Computed values

At the r2SCAN+rVV10 level, rhombohedral PbTi(BO3)2 (#148) shows a formation energy of -2.6 eV per atom.

According to r2SCAN, tetragonal LiCuIn2Se4 (#82) has a computed band gap of 0.8 eV. As measured, LiCuIn2Se4 (alloy, I-42d) has a band gap of 1.5 eV.

At the r2SCAN level, the (311) face of cubic Fe2TiGa (#225) shows a surface energy of 1.8 J/m².

According to optB86b-vdW, tetragonal Mg2Rh (#139) has a density of 4.95 g/cm³, an energy above competing phases of -13 meV/atom and a states at Fermi level of 0.32 per eV per atom.

At the r2SCAN level, monoclinic YTiO3F (#12) shows a bulk modulus of 93 GPa.

At the r2SCAN+rVV10 level, orthorhombic K2Bi2O5 (#46) shows a net magnetic moment of 0.0 μB per atom.

According to r2SCAN, the (111) face of cubic Mg3Ru2 (#213) has a surface energy of 1.6 J/m².

At the r2SCAN+U level, triclinic Ba2Cu2VF12 (#2) (remark: the magnetic order is undecided) shows a net magnetic moment of 0.0 μB per atom.

At the r2SCAN level, orthorhombic Tl2Sr2O5 (#46) shows a volume of 17 Å³ per atom.

At the HSE06 level, cubic LiGaSi (#216) shows a computed band gap of 0.6 eV.

According to r2SCAN, the (331) face of cubic FeCo7 (#225) has a surface energy of 2.7 J/m².

According to r2SCAN+U, Mn5V4O12 (C2/c) has a net magnetic moment of 0.1 μB per atom.

According to r2SCAN, ordoñezite (zinc antimonate) has a shear modulus of 96 GPa and a Young's modulus of 249 GPa.

According to r2SCAN+rVV10, hexagonal CePd2Ga3 (#191) has a formation energy of -0.8 eV per atom.

According to r2SCAN+rVV10, trigonal Sr5Bi2Te2Se6 (#164) has a formation energy of -1.7 eV per atom.

According to r2SCAN+U, orthorhombic Cs4Ni3F10 (#64) has a computed least direct gap of 5.12 eV.